DFT results

r²SCAN run on Al2GeSiO7 [Cm] finished: average high-frequency dielectric constant = 3.000, zero-frequency electronic refractive index (directional average) = 1.732
GGA-PBE run on HfZr3Si4 [Pmm2] finished: calculated density = 6.443 g/cm³, mean nearest-neighbour distance = 2.724 Å, cell parameter a = 3.920 Å, lattice constant b = 7.547 Å, length of lattice vector c = 4.917 Å, average Zr-site bond length (12 nearest neighbors) = 2.993 Å
GGA-PBEsol run on CuTi intermetallic [Cmcm], at the lattice parameters of CuZr finished: mean nearest-neighbour distance = 2.639 Å, average Ti-site bond length (13 nearest neighbors) = 2.982 Å
GGA-PBE run on zirconium titanium tin sulfide (ZrTiSn2S8), nanosheet, +3% equibiaxial in-plane strain finished: electron affinity χ = 5.85 eV
GGA-PBEsol run on MgAg intermetallic [Pm-3m], at the lattice parameters of YAg finished: theoretical E_gap = 0.00 eV
GGA-PBE run on tin tungsten oxide (SnWO5) [Pmn2_1], pressure: 6 GPa finished: mean atomic volume = 14.2 Å3/atom
GGA-PBE run on chromium arsenide (CrAs) [P6_3/mmc] finished: mean atomic volume = 16.2 Å3/atom; vs lab value: CrAs (Pnma): volume = 15.57 Å³/atom (diffraction)
EAM (force field) run on Fe2PtNi5 [Pmmm] finished: bulk modulus K = 175 GPa
r²SCAN run on ZrSiCSn [P3m1] finished: mean atomic volume = 19.2 Å3/atom
GGA-PBEsol run on Sn2GeC [P-4m2], (001) biaxial strain, ε = +2% finished: theoretical E_gap = 0.00 eV
LDA run on HfTiNb2C2N2 [P3m1], +2% uniaxial strain along [11-20], other dimensions held finished: electronic density of states near the Fermi level (within about 0.2 eV) = 0.225 states/eV per atom, E_strained − E_unstrained = 7.063 meV per atom, uniaxial normal stress (compression negative) = 10.87 GPa
GGA-PBEsol run on Pt2WGa intermetallic [Fm-3m] finished: softest optical mode frequency at q = 0 (negative if unstable) = 72.59 1/cm